Computed values

Compound; Space group; Case; Theory; Result; lab value
KSn2Sb2; R-3m, #166; -; r2SCAN meta-GGA; "density 5.09 g/cm^3; ΔE vs. competing phases 32 meV/atom; cohesive energy 2.75 eV atom⁻¹; density of states at the Fermi level 0.43 per eV per atom"; -
anatase titanium dioxide; -; (101) facet; r²SCAN+rVV10; "electron affinity (semilocal DFT) 5.09 eV; ionization energy (IE) calculated with a semilocal XC functional 7.60 eV"; "ionisation energy = 8.07 eV ((101) face, photoelectron spectroscopy); TiO2 (anatase, I41/amd): electron affinity = 4.1 eV (conduction band minimum relative to vacuum)"
InGaAs2; Pmc2_1, #26; -; r²SCAN+rVV10; net magnetic moment μ 0.0 μB per atom; -
TiHg; P4/nmm, #129; -; r2SCAN meta-GGA; formation energy -0.1 eV atom⁻¹; -